DFT results

Q: What does GFN1-xTB (tight binding) give for body-centered tetragonal tin [#139] (remark: doubtful: it relaxed to a cell whose proportions differ from the given one's by over 8%)?
A: The volume per atom is 19.8 Å^3/atom.
In experiments on Sn (I4/mmm), the volume is 29.51 Å³/atom (diffraction).

Q: What does PET-MAD-S 1.6 (machine-learned potential) give for orthorhombic ZrTa2Si2Ge [#65] (P = 15 GPa)?
A: The volume per atom is 15.4 Å^3/atom.